Simulation summary

r2SCAN0 gives Ag$_{2}$Cu$_{2}$TiTe$_{4}$ [I$\bar{4}$2m] (-1.5% equibiaxial strain in (001)) a cell volume per atom of 26.4 Å³ per atom.
GGA-PBEsol predicts that VCuPd$_{2}$ [I$\bar{4}$m2] has a C$_{12}$ of 187.4 GPa, a C$_{13}$ of 151.3 GPa, a C$_{33}$ of 291.3 GPa, a C$_{44}$ of 99.44 GPa, a largest atomic spin magnetic moment of 0.993 Bohr magnetons and a ν$_{VRH}$ of 0.331.
r2SCAN+D3(BJ) gives SrAgP [P6$_{3}$/mmc] a cell volume per atom of 22.9 Å³ per atom. In experiments on it, the volume is 23.09 Å³/atom (diffraction).
r²SCAN predicts that LaAlTa$_{2}$O$_{8}$ [Imm2] has a cell volume per atom of 13.2 Å³ per atom.
GGA-PBEsol gives Nb2PtAl3 [Cmmm] (+2% biaxial strain in the (001) plane, other dimensions held) (remark: without LO-TO splitting) a highest phonon wavenumber at q = 0 (without LO–TO splitting) of 324 cm⁻¹.
MS-PBEl gives Mn$_{2}$CoSn [F$\bar{4}$3m] (-1% equibiaxial strain in (111)) a DOS within ~0.2 eV of E$_{F}$ of 0.682 states/eV per atom, an average band velocity magnitude at E$_{F}$ of 3.263 10⁵ m/s, an E$_{strain}$ of 2.429 meV atom⁻¹ and a ⟨σ$_{∥}$⟩ (tension positive) of -2.108 GPa.
HSE gives In$_{4}$GaN$_{2}$Sb$_{3}$ [R3m] (remark: doubtful) a DOS within ~0.2 eV of E$_{F}$ of 0.145 states/eV per atom.
r2SCAN+rVV10 gives SnGe4C [I-4m2] (at 3 GPa) a DOS within ~0.2 eV of E$_{F}$ of 0.166 states/eV per atom.
r2SCAN+rVV10 predicts that PbGe3Si [Imm2] has a DOS within ~0.2 eV of E$_{F}$ of 0.059 states/eV per atom.
HSE03 gives ScAl$_{2}$ [P6/mmm] a DOS within ~0.2 eV of E$_{F}$ of 0.325 states/eV per atom and an average band velocity magnitude at E$_{F}$ of 5.963 10⁵ m/s.
PET-OMat-S (machine-learned potential) predicts that SrSnSe$_{2}$ [R$\bar{3}$m] (remark: without LO-TO splitting) has a highest phonon wavenumber at q = 0 (without LO–TO splitting) of 143 cm⁻¹.
r²SCAN predicts that SnZrCl$_{6}$ [R$\bar{3}$] (keeping the SnZrBr$_{6}$ lattice) has a min. optical phonon freq. at Γ (imag. as negative) of -59.48 cm⁻¹.